According to band alignment in G0W0 (on r2SCAN's bands), tetragonal Sr2CaWO6(110) surface (remark: from the mean of two faces 0.9 eV apart; about 1.2 eV more on a face of like energy; the crystal distorts in a learned potential) has an IP (G0W0) of 6.75 eV and a one-shot GW electron affinity at the most stable facet of 1.62 eV. At the G₀W₀@r2SCAN, with the vacuum from r2SCAN level, GaAlN2(010) surface (Pmc21, #26) shows an IP (G0W0) of 7.39 eV and an E_vac − E_CBM (G_0W_0) of 2.53 eV. Experimentally, SnSe (orthorhombic (GeS-type, Pnma)) has an ionisation energy of 4.92 eV ((100) face, XPS secondary cut-off) and an electron affinity of 4.03 eV ((100) face, photoemission plus optical absorption). At the band alignment in G0W0 (on r2SCAN's bands) level, beta-stannous selenide(010) surface (remark: the crystal distorts in a learned potential) shows an IP (G0W0) of 4.90 eV, an E_vac − E_CBM (G_0W_0) of 4.21 eV, an Ev(InP) − Ev (G0W0, lowest-energy facet) of -1.09 eV, a G0W0 limiting barrier height from InP of -1.09 eV and a ΔEc relative to InP (G0W0, most stable surface) of 0.33 eV. At the band alignment in G0W0 (on r2SCAN's bands) level, Sc2Br3(001) surface (C2/m, #12) (remark: about 0.7 eV less on a face of like energy) shows an IP (G0W0) of 5.20 eV and a one-shot GW electron affinity at the most stable facet of 3.83 eV. At the band alignment in G0W0 (on r2SCAN's bands) level, beta-plumbous oxide(100) surface shows an IP (G0W0) of 5.84 eV and a one-shot GW electron affinity at the most stable facet of 2.77 eV. According to band alignment in G0W0 (on r2SCAN's bands), IrBe4Al(110) surface (F-43m, #216) (remark: a learned potential puts a cut that couldn't be used 0.39 J/m² lower) has an IP (G0W0) of 5.31 eV and a one-shot GW electron affinity at the most stable facet of 4.19 eV. At the band alignment in G0W0 (on r2SCAN's bands) level, Ba3In2O6(001) surface (I4/mmm, #139) shows an IP (G0W0) of 5.49 eV and a one-shot GW electron affinity at the most stable facet of 3.01 eV. At the band alignment in G0W0 (on r2SCAN's bands) level, the (001) surface of PrBi2AuO4 (P4/mmm) (remark: 4f levels left out) shows an IP (G0W0) of 5.95 eV, an E_vac − E_CBM (G_0W_0) of 4.15 eV, a height of the G0W0 conduction band minimum above the proton reduction level at pH 7 of -0.12 eV, an E(O2/H2O) − E_VBM (G0W0, pH 7) of 0.69 eV and a lesser of the water reduction and oxidation margins at pH 7 from G_0W_0 band edges of the most stable face of -0.12 eV. At the band alignment in G0W0 (on r2SCAN's bands) level, the (010) surface of HgCd2Se2S (Imm2) shows an IP (G0W0) of 6.74 eV and an E_vac − E_CBM (G_0W_0) of 5.58 eV. At the band alignment in G0W0 (on r2SCAN's bands) level, the (10-10) surface of wurtzite LiBr (P63mc) shows an IP (G0W0) of 9.52 eV and a one-shot GW electron affinity at the most stable facet of 1.50 eV. At the band alignment in G0W0 (on r2SCAN's bands) level, dicalcium germanate(010) surface (Pnma, #62) shows an IP (G0W0) of 7.58 eV and an E_vac − E_CBM (G_0W_0) of 1.05 eV. At the band alignment in G0W0 (on r2SCAN's bands) level, TlErTe2(10-14) surface (R-3m, #166) (atoms: as cut) (remark: 4f levels left out) shows an IP (G0W0) of 4.39 eV and an E_vac − E_CBM (G_0W_0) of 2.94 eV. According to band alignment in G0W0 (on r2SCAN's bands), Hg4I7Br(001) surface (P-1, #2) has an IP (G0W0) of 7.37 eV and a one-shot GW electron affinity at the most stable facet of 4.85 eV. According to band alignment in G0W0 (on r2SCAN's bands), Li2CdSiSe4(001) surface (I-42m, #121) has an IP (G0W0) of 6.00 eV, an E_vac − E_CBM (G_0W_0) of 2.44 eV, a height of the G0W0 conduction band minimum above the proton reduction level at pH 7 of 1.58 eV, an E(O2/H2O) − E_VBM (G0W0, pH 7) of 0.74 eV and a lesser of the water reduction and oxidation margins at pH 7 from G_0W_0 band edges of the most stable face of 0.74 eV. According to band alignment in G0W0 (on r2SCAN's bands), the (010) facet of BiCd2O2(AsO4) (Cmc21, #36) has an IP (G0W0) of 7.75 eV, an E_vac − E_CBM (G_0W_0) of 3.93 eV, an Ev(GaAs) − Ev (G0W0, lowest-energy facet) of 2.01 eV, a G0W0 limiting barrier height from GaAs of 0.24 eV and a ΔEc relative to GaAs (G0W0, most stable surface) of 0.24 eV. According to band alignment in G0W0 (on r2SCAN's bands), the (100) surface of LiNO2·H2O (P21/c) has an IP (G0W0) of 8.92 eV and a one-shot GW electron affinity at the most stable facet of 1.45 eV. At the band alignment in G0W0 (on r2SCAN's bands) level, Mg2P2Se6(0001) surface (R-3, #148) shows an IP (G0W0) of 7.28 eV and a one-shot GW electron affinity at the most stable facet of 3.67 eV. According to band alignment in G0W0 (on r2SCAN's bands), the (010) surface of Mg2Ga2O5 (Ima2) (remark: about 0.5 eV less on a face of like energy) has an IP (G0W0) of 8.64 eV and a one-shot GW electron affinity at the most stable facet of 3.96 eV. At the band alignment in G0W0 (on r2SCAN's bands) level, tetragonal lead tungsten oxide(001) surface (remark: about 1.3 eV less on a face of like energy) shows an IP (G0W0) of 8.36 eV and a one-shot GW electron affinity at the most stable facet of 3.40 eV. At the band alignment in G0W0 (on r2SCAN's bands) level, the (110) surface of BiO2 (C2/c) shows an IP (G0W0) of 6.45 eV, an E_vac − E_CBM (G_0W_0) of 4.31 eV, an Ev(InP) − Ev (G0W0, lowest-energy facet) of 0.47 eV, a G0W0 limiting barrier height from InP of 0.23 eV and a ΔEc relative to InP (G0W0, most stable surface) of 0.23 eV. At the band alignment in G0W0 (on r2SCAN's bands) level, the (001) surface of LuBi2O4Cl (P4/mmm) shows an IP (G0W0) of 8.00 eV and a one-shot GW electron affinity at the most stable facet of 4.98 eV. At the band alignment in G0W0 (on r2SCAN's bands) level, the (001) surface of Te2O5 (P21) shows an IP (G0W0) of 8.76 eV and an E_vac − E_CBM (G_0W_0) of 4.86 eV. At the band alignment in G0W0 (on r2SCAN's bands) level, KBi5Nb4O18(151) surface (Cm, #8) (remark: from the mean of two unlike faces) shows an IP (G0W0) of 7.57 eV and an E_vac − E_CBM (G_0W_0) of 3.33 eV. According to band alignment in G0W0 (on r2SCAN's bands), SrPb2(BO3)2(0001) surface (P-3, #147) has an IP (G0W0) of 6.52 eV and a one-shot GW electron affinity at the most stable facet of 1.18 eV. At the band alignment in G0W0 (on r2SCAN's bands) level, the (100) surface of alpha-GaO(OH) (Pnma) shows an IP (G0W0) of 9.43 eV and a one-shot GW electron affinity at the most stable facet of 2.98 eV. At the band alignment in G0W0 (on r2SCAN's bands) level, samarium sesquitelluride(013) surface (Pnma, #62) (remark: 4f levels left out) shows an IP (G0W0) of 5.20 eV and a one-shot GW electron affinity at the most stable facet of 4.51 eV. According to band alignment in G0W0 (on r2SCAN's bands), Ca3PbS4(010) surface (Pmmm, #47) (remark: from the mean of two faces 0.5 eV apart) has an IP (G0W0) of 5.16 eV and an E_vac − E_CBM (G_0W_0) of 2.00 eV. When CdGeP2 (chalcopyrite, I-42d) is measured, the electron affinity is 3.98 eV. At the band alignment in G0W0 (on r2SCAN's bands) level, chalcopyrite cadmium germanium diphosphide(110) surface (I-42d, #122) shows an IP (G0W0) of 5.93 eV, an E_vac − E_CBM (G_0W_0) of 4.36 eV, an Ev(InP) − Ev (G0W0, lowest-energy facet) of -0.06 eV, a G0W0 limiting barrier height from InP of -0.06 eV and a ΔEc relative to InP (G0W0, most stable surface) of 0.18 eV. According to band alignment in G0W0 (on r2SCAN's bands), Pr3TaO4Br6(10-10) surface (P63/m, #176) (remark: 4f levels left out) has an IP (G0W0) of 9.33 eV and a one-shot GW electron affinity at the most stable facet of 4.10 eV. According to band alignment in G0W0 (on r2SCAN's bands), bismuth diselenide(001) surface (C2/m, #12) has an IP (G0W0) of 5.49 eV and a one-shot GW electron affinity at the most stable facet of 4.36 eV. According to band alignment in G0W0 (on r2SCAN's bands), the (001) surface of Sr3In2P4 (Pnnm) (atoms: as cut) has an IP (G0W0) of 4.62 eV and an E_vac − E_CBM (G_0W_0) of 3.09 eV. At the band alignment in G0W0 (on r2SCAN's bands) level, Mg2ZnO3(10-12) surface (P-3m1, #164) (atoms: as cut) shows an IP (G0W0) of 6.51 eV and an E_vac − E_CBM (G_0W_0) of 0.50 eV.